DFT results

Formula; Symmetry; System; experiment; Functional; Cell volume per atom [Å³/atom]
MgCdZnO3; P21/m; -; -; PET-OMAD-S (machine-learned potential); 10.7
chalcopyrite CdGeAs2; I-42d; -; -; r²SCAN; 25.3
BaPdH6; R-3m; -; -; HSE; 12.0
K5AuBr4; C2/m; -; -; GGA-PBEsol; 35.4
MgVBr4; P2/m; -; -; rVV10; 26.3
Li6Ag2B; Fm-3m; -; -; r²SCAN; 15.7
aluminum diboride (AlB2); P6/mmm; -; -; rSCAN; 8.4
LaSc3S4; Pm-3m; -; -; r²SCAN-L; 20.0
PbCl4; C2/c; at 3 GPa; PbCl4 (C2/c) at ambient pressure: volume = 30.40 Å³/atom (150 K, diffraction); rVV10; 25.3
NiPd2Zn; Fm-3m; -; -; mBEEF; 13.4
Sc2C3N6; C2/m; -; -; GGA-PBEsol; 10.7
HfZrAu8; P4/m; -; -; PET-OMat-S (machine-learned potential); 18.2